First-principles data

## arsenous iodide [P3̄1m, #162], 2D sheet, 3-layer stack
PBE+D3(BJ) results
E_vac − E_CBM: 4.05 eV

## CrH2 [Fm-3m], Zr substituting for Cr, 1 in 8
PBE results
remark: not the ground state
unit-cell parameter a: 4.210 Å
doped-site bond distance d_avg, averaged over the 8 nearest neighbours: 2.015 Å
change in average atomic volume: 7.362 %

## iridium, (001) face, 11.5-Å-thick slab
optB86b-vdW results
D(E) averaged from about 0.2 eV below to about 0.2 eV above EF: 0.945 states/eV per atom

## NbAs2 [C2/m], neutral Nb vacancy, 36-atom cell, Nb-rich
PET-OMAD-S+D3(BJ) (machine-learned potential) results
E_f: 3.93 eV

## cubic indium mononitride
r²SCAN results
volume: 15.7 Å3/atom
observed: InN (P63mc): volume = 15.39 Å³/atom (diffraction)

## Al4 Sr1 [I4/mmm, #139], La_Sr center, 1 out of 5
PW91 results
D(E) averaged from about 0.4 eV below to about 0.4 eV above EF: 0.330 states/eV per atom

## tungsten(IV) sulfide [P6₃/mmc, #194], 2D sheet, 1-layer
PBEsol results
E_vac − E_CBM: 3.81 eV
observed: WS2 (R3m): electron affinity = 3.62 eV (film, 1 layer, inverse photoemission with UPS)

## Al4 Cu5 Ir1 [C2/m, #12], (010) face, 6.0-Å-thick slab
PBEsol results
surface formation energy: 1.58 J/m²

## In2 Sb2 Se1 Te5, 2D sheet
PBEsol results
mean nearest-neighbour (NN) spacing: 2.895 Å
vertical distance between the top and bottom atoms: 6.988 Å
unit-cell parameter a: 4.165 Å
cell length b: 7.385 Å
mean nearest-neighbour (NN) distance of selenium for a coordination number of 3: 2.888 Å
mean nearest-neighbour (NN) distance of tellurium for a coordination number of 3: 2.945 Å

## Bi1 O3 Ru1 [R3c, #161]
r²SCAN results
D(E) averaged from about 0.2 eV below to about 0.2 eV above EF: 0.638 states/eV per atom

## orthorhombic zinc germanium dinitride [Pna2₁, #33]
PBE results
remark: doubtful: it includes the strain energy of another functional's geometry
E_form: -0.18 eV per atom

## MoW3Te8 [Pm], Br substituting for Te (site 7 of 8), 12.5% Br
LDA+SOC results
D(E) averaged from about 0.4 eV below to about 0.4 eV above EF: 0.306 states/eV per atom

## CrFeAs [P4/nmm]
PBEsol results
remark: doubtful
D(E) averaged from about 0.2 eV below to about 0.2 eV above EF: 0.813 states/eV per atom
spin polarisation near the Fermi level: 56.94 %
maximum atom-resolved spin moment: 1.784 μB
isotropic shear modulus μ (Hill approximation): 90.24 GPa
Young's modulus (Voigt–Reuss–Hill average): 231.5 GPa
C11: 308.9 GPa
observed: CrFeAs (P-62m): ordered moment = 0.89 μB (single crystal, for Cr, 2.5 K, single-crystal neutron diffraction)

## TiMoSe4 [Pmma], sheet, 3 layers
PBE+D3(BJ) results
energy of cleavage: 0.59 J/m²

## C1 S1 Sc2 [P3m1, #156]
HSE03 results
calculated electronic band gap: 1.89 eV

## ZrTiSi2 [Pmc21]
PET-OMat-S (machine-learned potential) results
bulk elastic modulus: 140 GPa